{"compound": "As₃PSc₄", "space_group": "Cmmm, No. 65", "system": "+1.5% uniaxial strain parallel to [010]", "method": "r2SCAN meta-GGA", "lowest optical phonon frequency at Γ (imaginary shown as negative) [cm^-1]": 116.9}
{"compound": "Cd₂Cu₂GeSi", "space_group": "P6̄m2, No. 187", "method": "SevenNet-0 (machine-learned potential)", "remark": "doubtful: it relaxed to a cell whose proportions differ from the given one's by over 8%", "elastic stiffness c11 [GPa]": 114.5, "elastic stiffness c12 [GPa]": 103.6, "elastic stiffness c13 [GPa]": 63.34, "elastic stiffness c33 [GPa]": 76.75, "elastic stiffness c44 [GPa]": -2.48}
{"compound": "In₂GaAlN₄ (indium gallium aluminum nitride)", "space_group": "R3m, No. 160", "method": "GW (G₀W₀@r2SCAN)", "theoretical bandgap [eV]": 1.4}
{"compound": "BrScTe", "space_group": "C2/m, No. 12", "method": "rVV10", "ΔEf [eV per atom]": -1.4}
{"compound": "GeMo₂Si₃", "space_group": "P4mm, No. 99", "method": "r2SCAN meta-GGA", "calculated density [g/cm³]": 7.008, "mean nearest-neighbour distance [Å]": 2.593, "a-axis lattice constant [Å]": 3.230, "cell parameter along the c axis [Å]": 7.919, "average nearest-neighbor distance at the 12-coordinate Mo site [Å]": 2.733}
{"compound": "HfGe3O8", "space_group": "Cmmm", "method": "PET-OMAD-S (machine-learned potential)", "Voigt–Reuss–Hill shear modulus [GPa]": 114.6, "Hill Young's modulus EH [GPa]": 292.8, "νH": 0.278, "longitudinal wave velocity of the polycrystalline aggregate [km s⁻¹]": 7.227, "transverse elastic wave velocity in the polycrystal [km s⁻¹]": 4.009, "Debye temperature from elastic constants [K]": 613.5}
{"compound": "Be2Si2Bi3Sb", "space_group": "C2", "method": "SCAN+rVV10", "directionally averaged hole effective mass (harmonic mean) [mₑ]": 0.118, "ΔH_mix relative to BeSiSb₂ (I4̄2d) and BeSiBi₂ (I4̄2d) [meV atom⁻¹]": 1.115}
{"compound": "WP4", "space_group": "C2/c", "method": "PET-MAD-S 1.6 (machine-learned potential)", "Voigt–Reuss–Hill shear modulus [GPa]": 100.7, "Hill Young's modulus EH [GPa]": 243.6, "νH": 0.209, "longitudinal wave velocity of the polycrystalline aggregate [km s⁻¹]": 6.611, "transverse elastic wave velocity in the polycrystal [km s⁻¹]": 4.008, "Debye temperature from elastic constants [K]": 520.1}
{"compound": "Al₂BGaP₄", "space_group": "R3m, No. 160", "system": "biaxially strained by +2.4% in the (0001) plane, cell otherwise fixed", "method": "HSE06 hybrid DFT", "theoretical smallest direct gap [eV]": 1.580}
{"compound": "Nb₂Mo₃Al intermetallic", "space_group": "R3̄m, No. 166", "method": "r2SCAN meta-GGA", "calculated density [g/cm³]": 8.306, "mean nearest-neighbour distance [Å]": 2.731, "a-axis lattice constant [Å]": 5.135, "cell parameter along the c axis [Å]": 13.15, "average nearest-neighbor distance at the 6-coordinate Mo site [Å]": 2.594}
{"compound": "GeSi₄Sn₃", "space_group": "Cmm2, No. 35", "system": "+1.5% biaxial strain parallel to (001)", "method": "PET-MAD-S 1.6 (machine-learned potential)", "E_strained − E_unstrained [meV atom⁻¹]": 3.596, "avg. in-plane stress (+ = tension) [GPa]": 1.482}
{"compound": "CdZnS₂ (cadmium zinc sulfide)", "space_group": "R3m, No. 160", "system": "-1.6% uniaxial strain parallel to [0001]", "method": "DFT (PBEsol)", "remark": "without LO-TO splitting", "highest phonon wavenumber at q = 0 (without LO–TO splitting) [cm^-1]": 330}
{"compound": "B₃N₂P", "space_group": "I4̄m2, No. 119", "system": "+1.5% biaxial strain parallel to (110)", "method": "DFT (PBEsol)", "E_strained − E_unstrained [meV atom⁻¹]": 6.480, "avg. in-plane stress (+ = tension) [GPa]": 9.034}
{"compound": "CaAu₅Zn intermetallic", "space_group": "I4̄m2, No. 119", "method": "DFT (PBEsol)", "theoretical bandgap [eV]": 0.0}
{"compound": "Zn5Se3Te2", "space_group": "Imm2", "method": "Stillinger-Weber (force field)", "bulk modulus [GPa]": 74}
{"compound": "In6PAs5", "space_group": "C222", "method": "r2SCAN+D3(BJ)", "electron effective mass m* [mₑ]": 0.02}
{"compound": "beta-PbO", "space_group": "Pbcm", "system": "+1% biaxial strain in the (100) plane", "method": "GLLB-SC", "theoretical bandgap [eV]": 3.9, "experiment": "unstrained PbO (β-PbO massicot, orthorhombic, Pbcm): band gap = 2.7 eV"}
{"compound": "Li₂ZnSi (lithium zinc silicide)", "space_group": "F4̄3m, No. 216", "method": "DFT-LDA", "average volume per atom [A^3/atom]": 13, "experiment": "Li2ZnSi (P-3m1): volume = 16.06 Å³/atom (diffraction)"}
{"compound": "TiRhAs", "space_group": "F-43m", "system": "+2% uniaxial strain along [111]", "method": "B1WC", "theoretical smallest direct gap [eV]": 2.505}
{"compound": "CdO", "space_group": "P63/mmc", "method": "r2SCAN+D3(BJ)", "average volume per atom [A^3/atom]": 15, "experiment": "CdO (Fm-3m): volume = 12.95 Å³/atom (diffraction)"}
{"compound": "Si2N2O", "space_group": "Cmc21", "system": "-1.5% biaxial strain in the (010) plane", "method": "PET-OMAD-S (machine-learned potential)", "E_strained − E_unstrained [meV atom⁻¹]": 5.241, "avg. in-plane stress (+ = tension) [GPa]": -4.598}
{"compound": "Cs₂FI₃V", "space_group": "Immm, No. 71", "system": "+3% uniaxial strain parallel to [010]", "method": "HISS", "magnetic moment [μB per atom]": 0.4}
{"compound": "Br₅CdClRbSb", "space_group": "P1, No. 1", "method": "r2SCAN meta-GGA", "mean separation ⟨d⟩ between bromine and its 2 closest neighbors [Å]": 2.806}
{"compound": "NbVN₂ (niobium vanadium nitride)", "space_group": "Pmm2, No. 25", "system": "(2+2) SL", "method": "DFT (PBEsol)", "mean separation ⟨d⟩ between vanadium and its 6 closest neighbors [Å]": 2.103}